DFT results

SevenNet-l3i5 (machine-learned potential) gives ZrTi2Pd3GeSi2 (Cm) a K0 of 136 GPa.

rev-vdW-DF2 gives As2O3 (C2) a K0 of 16 GPa. In experiments on As2O3 (P21/c), the bulk modulus is 15.4 GPa (fitted together with its high-pressure forms, by compression).